Simulation summary

FeNiGe2 (space group Pmc21) (-2.25% biaxial strain in the (001) plane, other dimensions held) was studied in PET-OMat-S (machine-learned potential), where its strain energy per atom equals 12.82 meV per atom and its mean in-plane stress (negative in compression) equals -7.323 GPa.
perovskite AgMgF$_{3}$ was studied in LDA, where its static k value equals 22.6.
WMo2 (space group Fmmm) (+2% biaxial strain in the (100) plane) was studied in LDA, where its mean atomic volume equals 15.6 Å³ per atom.
Within r2SCAN, monoclinic ordered Hf$_{0.5}$Ti$_{0.5}$O$_{2}$ (space group #12) (remark: doubtful: it includes the strain energy of another functional's geometry) is found to have an E$_{f}$ of -3.51 eV atom⁻¹. In the lab, HfTiO4 (orthorhombic alpha-PbO2 type, disordered, Pbcn) shows a formation enthalpy of -2034 kJ/mol (powder, 298 K, oxide-melt solution calorimetry with tabulated oxide enthalpies).
Within MACE-MPA-0+D3(BJ) (machine-learned potential), tetragonal MgSnZn$_{2}$O$_{4}$ (space group #111) (at 12 GPa) is found to have a mean atomic volume of 12.4 Å³ per atom.
Within PBEsol, hexagonal LaLi$_{2}$ (space group #191) (remark: without LO-TO splitting) is found to have a highest Γ-point phonon frequency of 288 1/cm.
Within r2SCAN, monoclinic TaMoIr$_{3}$Co$_{3}$ (space group #6) (remark: doubtful: it includes the strain energy of another functional's geometry) is found to have an E$_{f}$ of -0.29 eV atom⁻¹.
Within PET-OMat-S (machine-learned potential), cubic SrNaIn$_{2}$ (space group #225) (-0.8% uniaxial strain along [110]) is found to have a lowest q = 0 optical phonon frequency ν$_{opt}$ (minus sign if imaginary) of 56.21 1/cm.